formula	symmetry	system	method	result	measured
Ba4Ge3O10	I4/mmm	-0.75% uniaxial strain along [110]	LC-ωPBE	theoretical E_g^dir 7.738 eV; strain energy 0.652 meV per atom; uniaxial stress σ (positive in tension) -2.181 GPa	-
HfS3	P21/m	+4.5% uniaxial strain along [010]	SOGGA11-X	theoretical E_g^dir 3.931 eV	HfS3 (monoclinic ZrSe3-type, P21/m): smallest direct gap = 2.3 eV (nanostructure, UV-vis-NIR absorption)
Mg2TaN3	C2/c, monoclinic	-	r²SCAN+SOC	theoretical E_g^dir 2.740 eV	-
GaAl5P6	P-4m2, tetragonal	-	HSE06	theoretical E_g^dir 2.285 eV	-
K3NbO4	Imm2	on the lattice of Tl3NbO4	HSE06	theoretical E_g^dir 4.307 eV	-
sodium tin bromide (NaSnBr3)	Cmc21, orthorhombic	(010) plane strained biaxially by +1%	HSE06	theoretical E_g^dir 3.179 eV	-
CaBeSi2N4	I-4, tetragonal	-	HSE06	theoretical E_g^dir 4.649 eV	-
Na2LiSb	F-43m, cubic	-	DD-RSH-CAM	theoretical E_g^dir 1.608 eV	-
silver zinc phosphate (AgZnPO4)	I-4, tetragonal	+1.6% biaxial strain in (001), no Poisson relaxation	r2SCAN	theoretical E_g^dir 2.839 eV	-
BiNbO4	Cmc21	-	EV93	theoretical E_g^dir 2.936 eV	BiNbO4 (P-1): optical gap = 3.36 eV (at an unstated temperature, by diffuse reflectance, on a polycrystal)
SrNiSeO6	P312	-	HSE06	theoretical E_g^dir 3.254 eV; Hill shear modulus 63.62 GPa; Hill-averaged Young's modulus 162.9 GPa; C11 275.3 GPa; C12 101.1 GPa; C13 62.12 GPa	-
Zn4SeS3F4	P1, triclinic	-	HSE06	theoretical E_g^dir 3.270 eV	-
In6PAs5	C222, orthorhombic	-	HSE06	theoretical E_g^dir 0.523 eV	-
CdBiO2I	I4mm, tetragonal	-	PBEsol	theoretical E_g^dir 1.818 eV	CdBiO2I (alloy, I4/mmm): band gap = 2.52 eV (nanostructure, optical absorption edge)
zinc blende magnesium selenide	-	sheared by +3.6% between the [001] and [110] axes	HSE06	theoretical E_g^dir 3.520 eV	unstrained MgSe (zincblende, F-43m): band gap = 4.0 eV
cinnabar (mercuric sulfide)	-	-	rSCAN	theoretical E_g^dir 1.893 eV	band gap = 2.0 eV (hexagonal, 300 K)